First-principles data

We ran PET-OMat-S (machine-learned potential) on cubic ordered Zr0.5Ti0.5Co (Fm-3m, No. 225) and found that its v_L (polycrystal) is 5.341 km s⁻¹, its S-wave velocity of the polycrystalline material is 2.678 km s⁻¹ and its Debye temperature from elastic constants is 364.0 K.
We ran MACE-MPA-0 (machine-learned potential) on cubic U-Pt-In compound UPt2In (Fm-3m, No. 225) (remark: not the ground state) and found that its v_L (polycrystal) is 3.265 km s⁻¹, its S-wave velocity of the polycrystalline material is 1.401 km s⁻¹ and its Debye temperature from elastic constants is 173.5 K.
We ran MACE-MPA-0 (machine-learned potential) on cubic manganese ruthenium rhodium germanide MnRuRhGe (F-43m, No. 216) and found that its v_L (polycrystal) is 5.920 km s⁻¹, its S-wave velocity of the polycrystalline material is 2.940 km s⁻¹ and its Debye temperature from elastic constants is 408.8 K.
As measured, Fe (Im-3m) has a longitudinal speed of sound of 5.95 km/s (polycrystal, 295 K), a transverse speed of sound of 3230 m/s (from measured elastic properties) and a Debye temperature of 467 K (α, bcc). When α-Fe is calculated with SevenNet-l3i5 (machine-learned potential), the v_L (polycrystal) is 4.704 km s⁻¹, the S-wave velocity of the polycrystalline material is 2.649 km s⁻¹ and the Debye temperature from elastic constants is 388.9 K.
We ran DFT-PBEsol on orthorhombic Li-Ni compound LiNi2 (Pnma, No. 62) (using the MgNi2 cell parameters) and found that its v_L (polycrystal) is 3.996 km s⁻¹, its S-wave velocity of the polycrystalline material is 2.244 km s⁻¹ and its Debye temperature from elastic constants is 322.5 K.
When cubic Cr-Sn compound Cr3Sn (Pm-3n, No. 223) (using the Cr3Al cell parameters) is calculated with SevenNet-0 (machine-learned potential), the v_L (polycrystal) is 7.404 km s⁻¹, the S-wave velocity of the polycrystalline material is 2.567 km s⁻¹ and the Debye temperature from elastic constants is 376.3 K.
We ran DFT-PBEsol on rhombohedral potassium titanium telluride KTiTe2 (R3m, No. 160) and found that its v_L (polycrystal) is 3.487 km s⁻¹, its S-wave velocity of the polycrystalline material is 2.007 km s⁻¹ and its Debye temperature from elastic constants is 216.6 K.
When cubic Ir-Ni compound Ir7Ni (Fm-3m, No. 225) is calculated with SevenNet-0 (machine-learned potential), the v_L (polycrystal) is 4.608 km s⁻¹, the S-wave velocity of the polycrystalline material is 1.924 km s⁻¹ and the Debye temperature from elastic constants is 267.1 K.
When cubic Nb-Au compound NbAu7 (Fm-3m, No. 225) is calculated with PET-OMat-S (machine-learned potential), the v_L (polycrystal) is 3.120 km s⁻¹, the S-wave velocity of the polycrystalline material is 0.976 km s⁻¹ and the Debye temperature from elastic constants is 126.3 K.
When Al4TeSe5 (C2) is calculated with DFT-PBEsol, the v_L (polycrystal) is 5.064 km s⁻¹, the S-wave velocity of the polycrystalline material is 2.757 km s⁻¹ and the Debye temperature from elastic constants is 329.9 K.
We ran DFT-r2SCAN on trigonal Fe-In compound Fe2In (P-3m1, No. 164) (using the Fe2Al cell parameters) and found that its v_L (polycrystal) is 6.388 km s⁻¹, its S-wave velocity of the polycrystalline material is 3.122 km s⁻¹ and its Debye temperature from elastic constants is 452.1 K.
When zinc-blende Sn0.5Ge0.5 is calculated with DFT (LDA), the v_L (polycrystal) is 4.257 km s⁻¹, the S-wave velocity of the polycrystalline material is 2.532 km s⁻¹ and the Debye temperature from elastic constants is 277.4 K.